| Compound | Space group | System | observed | Functional | Result |
|---|---|---|---|---|---|
| BiInSe2 | R-3m | - | - | DFT-PBEsol | volumetric mass density 7.311 g/cm³; average nearest-neighbor distance 2.992 Å; length of lattice vector a 4.241 Å; c 21.07 Å; mean Bi-site bond distance (CN = 6) 2.970 Å |
| TaCoSi | P4_2/mmc | - | - | DFT-r2SCAN | volumetric mass density 9.842 g/cm³; average nearest-neighbor distance 2.450 Å |
| Ca6MoW3O18 | R3 | - | - | DFT-r2SCAN | volumetric mass density 4.939 g/cm³; average nearest-neighbor distance 1.972 Å; length of lattice vector a 9.660 Å; c 14.68 Å; mean Ca-site bond distance (CN = 12) 2.978 Å |
| NbW4Co5 | P4/mmm | - | - | DFT-r2SCAN | volumetric mass density 14.11 g/cm³; average nearest-neighbor distance 2.584 Å; length of lattice vector a 3.167 Å; c 13.17 Å; mean Co-site bond distance (CN = 8) 2.596 Å |
| CoPtNi2Si4 | Amm2 | Amm2-ordered, unlike-pair fraction 50% | - | DFT-r2SCAN | volumetric mass density 8.355 g/cm³; average nearest-neighbor distance 2.292 Å; length of lattice vector a 5.166 Å; unit-cell parameter b 5.181 Å; c 14.37 Å |
| Nb2GeO6 | C2/c | - | - | DFT-r2SCAN | volumetric mass density 5.169 g/cm³; average nearest-neighbor distance 1.884 Å; length of lattice vector a 16.80 Å; unit-cell parameter b 4.885 Å; c 5.548 Å; interaxial angle β in the conventional cell 90.61 degrees |
| MoHf2Se3Te3 | P3m1 | - | - | r2SCAN+rVV10 | volumetric mass density 7.560 g/cm³; average nearest-neighbor distance 2.712 Å; length of lattice vector a 3.725 Å; c 19.61 Å; mean Hf-site bond distance (CN = 6) 2.705 Å |
| La3NiN3 | P4/mmm | - | - | DFT-r2SCAN | volumetric mass density 6.992 g/cm³; average nearest-neighbor distance 2.247 Å; length of lattice vector a 3.752 Å; c 8.729 Å; mean Ni-site bond distance (CN = 2) 1.858 Å |
| Ba2Sr2SiGeS8 | Pm | - | - | DFT-HSE06 | volumetric mass density 3.617 g/cm³; average nearest-neighbor distance 2.423 Å; length of lattice vector a 6.739 Å; unit-cell parameter b 6.760 Å; c 8.564 Å; interaxial angle β in the conventional cell 108.3 degrees |
| ZrScCu | P4/nmm | - | - | DFT-r2SCAN | volumetric mass density 5.643 g/cm³; average nearest-neighbor distance 2.822 Å; length of lattice vector a 3.191 Å; c 11.54 Å; mean Sc-site bond distance (CN = 8) 2.996 Å |
| Cd2Sn3S3Se2 | R-3m | - | - | DFT-r2SCAN | volumetric mass density 5.782 g/cm³; average nearest-neighbor distance 2.844 Å; length of lattice vector a 4.095 Å; c 49.54 Å; mean Sn-site bond distance (CN = 6) 2.930 Å |
| Ru6In5P | Immm | - | - | DFT-r2SCAN | volumetric mass density 10.64 g/cm³; average nearest-neighbor distance 2.615 Å; length of lattice vector a 4.444 Å; unit-cell parameter b 6.392 Å; c 13.31 Å; mean In-site bond distance (CN = 14) 2.940 Å |
| BaGeBr6 | Fm-3m | - | - | DFT-HSE06 | volumetric mass density 3.150 g/cm³; average nearest-neighbor distance 2.564 Å; length of lattice vector a 11.33 Å; mean Ba-site bond distance (CN = 6) 3.189 Å |
| RhMgIn3 | Pm-3m | - | - | DFT-r2SCAN | volumetric mass density 5.855 g/cm³; average nearest-neighbor distance 2.769 Å; length of lattice vector a 5.114 Å; mean Rh-site bond distance (CN = 6) 2.557 Å |
| In5AlP4Bi2 | P3m1 | - | - | DFT-r2SCAN | volumetric mass density 5.533 g/cm³; average nearest-neighbor distance 2.591 Å; length of lattice vector a 4.298 Å; c 21.44 Å; mean Bi-site bond distance (CN = 4) 2.826 Å |
| Fe2N | P-3m1 | - | c = 4.41 Å (electron diffraction); Fe2N (phase not stated): density 7.08 g/cm³ (X-ray density) | DFT-PBEsol | volumetric mass density 7.552 g/cm³; average nearest-neighbor distance 1.907 Å; length of lattice vector a 2.779 Å; c 4.132 Å; shortest distance between iron and a neighbouring atom 1.907 Å |
| RuZrTaN2 | R3m | - | - | DFT-r2SCAN | volumetric mass density 10.78 g/cm³; average nearest-neighbor distance 2.139 Å; length of lattice vector a 3.125 Å; c 21.93 Å; mean Ta-site bond distance (CN = 3) 2.193 Å |
| BaIn2 | P6/mmm | - | - | DFT-PBEsol | volumetric mass density 6.303 g/cm³; average nearest-neighbor distance 3.183 Å; length of lattice vector a 5.116 Å; mean Ba-site bond distance (CN = 14) 3.732 Å |
| Cs2Ca2PAs | I-4m2 | - | - | DFT-HSE06 | volumetric mass density 3.453 g/cm³; average nearest-neighbor distance 3.190 Å; length of lattice vector a 10.29 Å; c 16.42 Å |
| TiW2CrN4 | P3m1 | P3m1 order with 14% unlike pairs | - | DFT-r2SCAN | volumetric mass density 11.30 g/cm³; average nearest-neighbor distance 2.122 Å; length of lattice vector a 2.838 Å; c 22.06 Å |
| Y4SeTe5 | C2/m | - | - | DFT-PBEsol | volumetric mass density 5.547 g/cm³; average nearest-neighbor distance 2.967 Å; length of lattice vector a 18.48 Å; unit-cell parameter b 4.211 Å; c 8.501 Å; interaxial angle β in the conventional cell 103.8 degrees |
| C10H8I2N2Pd | C2/c | - | a = 17.232, b = 9.827, c = 7.687 Å (single crystal, 293 K, single-crystal X-ray diffraction, on the paper's own axes) | r2SCAN+rVV10 | volumetric mass density 2.970 g/cm³; average nearest-neighbor distance 1.304 Å; length of lattice vector a 16.99 Å; unit-cell parameter b 9.814 Å; c 7.345 Å; interaxial angle β in the conventional cell 109.4 degrees |
| CsSb | P2_1/c | - | CsSb (P212121): density 4.58 g/cm³ (X-ray) | DFT-r2SCAN | volumetric mass density 4.406 g/cm³; average nearest-neighbor distance 3.356 Å; length of lattice vector a 7.746 Å; unit-cell parameter b 7.418 Å; c 14.52 Å; interaxial angle β in the conventional cell 113.1 degrees |
| Cs2KRuC6N6 | Fm-3m | - | - | DFT-PBEsol | volumetric mass density 2.287 g/cm³; average nearest-neighbor distance 1.698 Å; length of lattice vector a 11.78 Å; mean K-site bond distance (CN = 6) 2.704 Å |
| Ge6Pb2O | P-3m1 | - | - | DFT-PBEsol | volumetric mass density 7.794 g/cm³; average nearest-neighbor distance 2.466 Å; length of lattice vector a 6.893 Å; c 4.484 Å; mean radius of the first coordination shell around the germanium site 2.316 Å |
| C2H9N4S4P | Cc | - | - | rVV10 | volumetric mass density 1.599 g/cm³; average nearest-neighbor distance 1.266 Å; length of lattice vector a 7.683 Å; unit-cell parameter b 7.410 Å; c 18.16 Å; interaxial angle β in the conventional cell 94.10 degrees |
| VZrS4 | I-4 | - | - | DFT-r2SCAN | volumetric mass density 2.774 g/cm³; average nearest-neighbor distance 2.247 Å; length of lattice vector a 5.605 Å; c 10.30 Å; mean Zr-site bond distance (CN = 4) 2.429 Å |
| MoWTe4 | P-6m2 | - | - | r2SCAN+rVV10 | volumetric mass density 8.478 g/cm³; average nearest-neighbor distance 2.725 Å; length of lattice vector a 3.546 Å; c 14.22 Å; mean W-site bond distance (CN = 6) 2.726 Å |
| MnFeCo3Ni2Pd | C2/m | - | - | DFT-r2SCAN | volumetric mass density 8.912 g/cm³; average nearest-neighbor distance 2.522 Å; length of lattice vector a 7.357 Å; unit-cell parameter b 7.073 Å; c 7.324 Å; interaxial angle β in the conventional cell 90.16 degrees |
| PbGe6Se3Te4 | R3m | - | - | r2SCAN+rVV10 | volumetric mass density 6.336 g/cm³; average nearest-neighbor distance 2.797 Å; length of lattice vector a 4.120 Å; c 74.35 Å; mean Pb-site bond distance (CN = 6) 3.187 Å |
| ScAuV2O7 | C2 | - | - | DFT-HSE06 | volumetric mass density 4.948 g/cm³; average nearest-neighbor distance 1.768 Å; length of lattice vector a 7.286 Å; unit-cell parameter b 8.420 Å; c 5.168 Å; interaxial angle β in the conventional cell 105.2 degrees |
| Sc8Sn4TeSe3 | R-3m | - | - | DFT-r2SCAN | volumetric mass density 5.243 g/cm³; average nearest-neighbor distance 2.856 Å; length of lattice vector a 8.043 Å; c 20.34 Å; mean Sn-site bond distance (CN = 6) 2.889 Å |